DFT results

r²SCAN+rVV10 gives KBa4Sb3O (I4/mcm) a volume per atom of 36 Å³ per atom. r²SCAN+rVV10 gives orthorhombic CsYbI<sub>3</sub> (Pnma) a volume per atom of 44 Å³ per atom. r²SCAN+rVV10 gives cubic perovskite silver niobium oxide a volume per atom of 12 Å³ per atom. As measured, AgNbO3 (Pbcm) has a volume of 12.15 Å³/atom (292 K, diffraction). DFT (r2SCAN) predicts that monoclinic LiGeTaO<sub>5</sub> (Cc) has a volume per atom of 13 Å³ per atom. When LiGeTaO5 (C2/c) is measured, the volume is 12.53 Å³/atom (293 K, diffraction). DFT (r2SCAN) gives monoclinic MgTiNb<sub>2</sub>S<sub>6</sub> (Cm) a volume per atom of 19 Å³ per atom. DFT (PBE) gives monoclinic SiB<sub>2</sub>O<sub>5</sub> (Cc) a volume per atom of 12 Å³ per atom. DFT (PBEsol) gives Li2NdTe2 (P-3m1) a volume per atom of 26 Å³ per atom. r²SCAN+rVV10 predicts that trigonal Zn<sub>4</sub>(ClO<sub>4</sub>)(NO<sub>3</sub>)<sub>7</sub> (P3) has a volume per atom of 13 Å³ per atom. DFT (r2SCAN) predicts that trigonal Sm<sub>2</sub>Zn<sub>6</sub>As<sub>7</sub> (P3m1) has a volume per atom of 22 Å³ per atom. r²SCAN+U gives orthorhombic vanadyl dibromide (VOBr<sub>2</sub>) (Imm2) a volume per atom of 22 Å³ per atom. r²SCAN+rVV10 predicts that hexagonal CaPbCdCl<sub>6</sub> (P-6) has a volume per atom of 22 Å³ per atom. DFT (r2SCAN) gives orthorhombic Mn<sub>6</sub>Fe<sub>3</sub>Se<sub>10</sub> (C222) a volume per atom of 25 Å³ per atom. DFT (r2SCAN) predicts that monoclinic NaCaSiO<sub>3</sub>(OH) (P2<sub>1</sub>) has a volume per atom of 12 Å³ per atom. As measured, NaCaSiO3(OH) (P21) has a volume of 11.62 Å³/atom (diffraction). DFT (PBE) predicts that barium hexafluorostannate (Fm-3m) has a volume per atom of 24 Å³ per atom. hybrid DFT (HSE06) predicts that K2SiF6 (P-3m1) has a volume per atom of 14 Å³ per atom. Experimentally, K2SiF6 (Fm-3m) has a volume of 14.99 Å³/atom (diffraction). r²SCAN+D4 gives orthorhombic tungstic oxide (WO<sub>3</sub>) (Pna2<sub>1</sub>) a volume per atom of 13 Å³ per atom. Measurements on WO3 (P21/c) find a volume of 13.24 Å³/atom (diffraction). DFT (r2SCAN) predicts that K4Ca2Co9Ni4Sb (I4/mcm) has a volume per atom of 21 Å³ per atom. r²SCAN+rVV10 gives trigonal TiNbTe<sub>4</sub> (P3m1) a volume per atom of 28 Å³ per atom. r²SCAN+U+rVV10 predicts that VTcF6 (R-3) has a volume per atom of 13 Å³ per atom. DFT (r2SCAN) gives rhombohedral SrPd<sub>2</sub>Ge (R-3m) a volume per atom of 20 Å³ per atom. r²SCAN0 gives cubic RbBeF<sub>3</sub> (Pm-3m) a volume per atom of 11 Å³ per atom. r²SCAN+U predicts that rhombohedral molybdenum(III) fluoride (MoF<sub>3</sub>) (R-3c) has a volume per atom of 14 Å³ per atom. In the lab, it shows a volume of 14.10 Å³/atom (diffraction). r²SCAN+U gives FeO (I41/acd) a volume per atom of 10 Å³ per atom. As measured, FeO (R-3m) has a volume of 10.04 Å³/atom (12 K, diffraction). DFT (r2SCAN) predicts that triclinic LiBaAs<sub>3</sub>P<sub>4</sub> (P-1) has a volume per atom of 27 Å³ per atom. DFT (r2SCAN) predicts that Na3Hg2 (P42/mnm) has a volume per atom of 27 Å³ per atom. As measured, Na3Hg2 (P42/mnm) has a volume of 28.31 Å³/atom (diffraction). r²SCAN+D4 gives tetragonal PNH<sub>4</sub> (P4<sub>1</sub>) a volume per atom of 12 Å³ per atom. DFT (r2SCAN) gives tetragonal Cu<sub>2</sub>FeRuS<sub>4</sub> (I-42m) a volume per atom of 18 Å³ per atom. r²SCAN+D3 predicts that MgVO4H2 (P2/c) has a volume per atom of 8 Å³ per atom. HSEsol gives tetragonal RbAu<sub>2</sub>As (I4<sub>1</sub>/amd) a volume per atom of 33 Å³ per atom. HSEsol predicts that monoclinic Ag<sub>3</sub>Mg<sub>8</sub>Al<sub>3</sub>S<sub>14</sub> (P2<sub>1</sub>) has a volume per atom of 22 Å³ per atom. r²SCAN+rVV10 gives monoclinic LaNI (C2/m) a volume per atom of 28 Å³ per atom. r²SCAN+rVV10 predicts that tetragonal K<sub>2</sub>LiYBi<sub>2</sub> (P-4m2) has a volume per atom of 35 Å³ per atom.